DFT results

| crystal | symmetry | system | method | remark | maximum zone-center phonon frequency (no LO-TO splitting) [cm^-1] | expt. |
|---|---|---|---|---|---|---|
| AlB2-type yttrium diboride | P6/mmm | under uniaxial strain of +1% in the [11-20] direction | PBEsol | without LO-TO splitting | 629 | - |
| TiNbCN | P3m1 | - | PBEsol | without LO-TO splitting | 685 | - |
| CrB-type CaSi | Cmcm | +0.8% biaxial strain in the (001) plane | PBEsol | without LO-TO splitting | 382 | CaSi (Cmcm): highest zone-centre phonon = 355.9 cm⁻¹ (film, micro-Raman at room temperature) |
| GaBAs2 | R3m | - | PBEsol | without LO-TO splitting | 640 | - |
| zinc blende ZnS | F-43m | - | PBEsol | without LO-TO splitting | 280 | highest zone-centre phonon = 278 cm⁻¹ (at 16 K, by Raman scattering) |
| Hf2Pd | I4/mmm | - | revPBE | without LO-TO splitting | 165 | - |
| mercury zinc sulfide (HgZnS2) | P63mc | - | PBEsol | without LO-TO splitting | 331 | - |
| Heusler HfPd2Al | Fm-3m | - | LDA | without LO-TO splitting | 243 | - |
| MgGeAs2 (magnesium germanium arsenide) | I-42d | - | PBEsol | without LO-TO splitting | 288 | - |
| B2 TiRe | - | - | PBEsol | without LO-TO splitting | 278 | - |
| rubidium platinum carbide (Rb2PtC2) | P-3m1 | - | PET-OMAD-S (machine-learned potential) | without LO-TO splitting | 1784 | highest zone-centre phonon = 1833 cm⁻¹ (powder, Raman) |
| CdCu2S2 | I4/mmm | - | PET-OMat-S (machine-learned potential) | without LO-TO splitting | 256 | - |
| TaMoN | P3m1 | - | PET-OMat-S (machine-learned potential) | without LO-TO splitting | 476 | - |
| ilmenite CdSnO3 | R-3 | - | PBEsol | without LO-TO splitting | 596 | - |
| TiTaMoAl | P4mm | - | PBEsol | without LO-TO splitting | 313 | - |
| Li2O | Fm-3m | +0.75% shear strain between [001] and [110] | WC | without LO-TO splitting | 541 | unstrained Li2O (antifluorite, Fm-3m): highest zone-centre phonon = 520 cm⁻¹ (powder, Raman spectroscopy) |
| InBNP | P3m1 | - | PBEsol | without LO-TO splitting | 925 | - |
| hafnium zirconium vanadium nitride (HfZrV2N4) | P4/mmm | - | PBEsol | without LO-TO splitting | 655 | - |
| Ag-Al compound AgAl3 | P-6m2 | - | PET-OMAD-S (machine-learned potential) | without LO-TO splitting | 312 | - |
| SnCdSe2 | R-3m | - | PBEsol | without LO-TO splitting | 145 | - |
| BAl2As3 | P3m1 | - | PBEsol | without LO-TO splitting | 628 | - |
| magnesium mercury sulfide (MgHgS2) | P-4m2 | +2% (001) biaxial strain | PBEsol | without LO-TO splitting | 345 | - |
| BaGe2 (barium digermanide) | P-3m1 | - | PET-OMAD-S (machine-learned potential) | without LO-TO splitting | 214 | - |
| NaCl-type potassium bromide | - | - | PET-OMAD-S (machine-learned potential) | without LO-TO splitting | 109 | KBr (Fm-3m): highest zone-centre phonon = 115 cm⁻¹ (film, far-infrared transmission) |
| B2 rhodium aluminide | Pm-3m | - | PET-OMAD-S (machine-learned potential) | without LO-TO splitting | 281 | - |
| gamma-titanium aluminide | P4/mmm | - | PBE | without LO-TO splitting | 299 | - |
| niobium molybdenum nitride (NbMoN) | P3m1 | - | PET-OMat-S (machine-learned potential) | without LO-TO splitting | 486 | - |
| marcasite-type RuAs2 | Pnnm | - | PBEsol | without LO-TO splitting | 306 | - |
| wurtzite ZnO | P63mc | - | PBEsol | without LO-TO splitting | 535 | highest zone-centre phonon = 552 cm⁻¹ (the silent B1 mode, at 10 K, by inelastic neutron scattering, on a single crystal) |
| zirconium nickel tin half-Heusler | - | - | PBEsol | without LO-TO splitting | 231 | - |
| In4P3Bi | P-43m | - | PET-OMAD-S (machine-learned potential) | without LO-TO splitting | 289 | - |
| MgGeN2 (magnesium germanium nitride) | I-42d | - | PET-OMAD-S+D3(BJ) (machine-learned potential) | without LO-TO splitting | 745 | - |